{"compound": "palladium diphosphide", "space_group": "Pa-3", "system": "in the NiP₂ lattice", "method": "r²SCAN", "bulk modulus B [GPa]": 320}
{"compound": "Ba₃TiO₅", "space_group": "P-43m", "method": "PBEsol", "bulk modulus B [GPa]": 76}
{"compound": "La₄SbAs₂Te", "space_group": "P2/m", "method": "PBEsol", "bulk modulus B [GPa]": 66}
{"compound": "CdHg₃S₄", "space_group": "P-43m", "system": "in the MgHg₃S₄ lattice", "method": "r²SCAN", "bulk modulus B [GPa]": 68}
{"compound": "AlGeTaO₆", "space_group": "P4₂nm", "method": "PBEsol", "bulk modulus B [GPa]": 232}
{"compound": "Sc₃Pd₄Zn₂", "space_group": "C2/m", "method": "PBEsol", "bulk modulus B [GPa]": 120}
{"compound": "Zr₂Ag₂Mg₃Sn", "space_group": "Fmmm", "method": "SevenNet-0 (machine-learned potential)", "bulk modulus B [GPa]": 77}
{"compound": "TaW7", "space_group": "C2/m", "method": "EAM (force field)", "bulk modulus B [GPa]": 293}
{"compound": "Au₅Cu₃", "space_group": "I4mm", "method": "PET-MAD-S 1.6 (machine-learned potential)", "bulk modulus B [GPa]": 129}
{"compound": "CdInBiTe", "space_group": "R3m", "system": "on the lattice of CdInSbTe", "method": "SevenNet-0+D3(BJ) (machine-learned potential)", "bulk modulus B [GPa]": 47}
{"compound": "CsGaBr₆", "space_group": "P1", "method": "r²SCAN", "bulk modulus B [GPa]": 5}
{"compound": "Ti₆RuGa₂", "space_group": "P-62m", "method": "MACE-MPA-0 (machine-learned potential)", "bulk modulus B [GPa]": 117}
{"compound": "BeAg₂PbSe₄", "space_group": "I-4", "method": "MACE-MPA-0 (machine-learned potential)", "bulk modulus B [GPa]": 48}
{"compound": "W₂MoAl₇Co", "space_group": "Cm", "method": "PET-OMat-S (machine-learned potential)", "bulk modulus B [GPa]": 149}
{"compound": "HfSn₂GeO₈", "space_group": "Cmmm", "method": "r²SCAN", "bulk modulus B [GPa]": 220}
{"compound": "inverse spinel magnesium ferrite", "space_group": "Imma", "method": "PBEsol", "bulk modulus B [GPa]": 164, "experiment": "MgFe2O4 (spinel, Fd-3m): bulk modulus = 170.5 GPa (300 K, powder XRD equation of state)"}
{"compound": "MgZn₂Cl₆", "space_group": "C2/m", "system": "in the MgMn₂Cl₆ lattice", "method": "rVV10", "bulk modulus B [GPa]": 22}
{"compound": "C18H12Br4", "space_group": "P-1", "method": "rVV10", "bulk modulus B [GPa]": 13}
{"compound": "HfTiPd2Ge4", "space_group": "P4mm", "system": "on the lattice of HfTiNi2Ge4", "method": "HSE06", "bulk modulus B [GPa]": 184}
{"compound": "Zr₃GeN", "space_group": "Cmcm", "method": "r²SCAN", "bulk modulus B [GPa]": 166}
{"compound": "Sn₆Ge₅Pb", "space_group": "P3m1", "method": "PET-MAD-S 1.6 (machine-learned potential)", "bulk modulus B [GPa]": 46}
{"compound": "HgSbAs", "space_group": "P3m1", "method": "LDA", "bulk modulus B [GPa]": 77}
{"compound": "Ti₃FeO₆", "space_group": "Cmc2₁", "method": "PET-OMat-S (machine-learned potential)", "bulk modulus B [GPa]": 164}
{"compound": "Mg₅Sn₂", "space_group": "C2/m", "method": "PET-OMAD-S (machine-learned potential)", "bulk modulus B [GPa]": 43}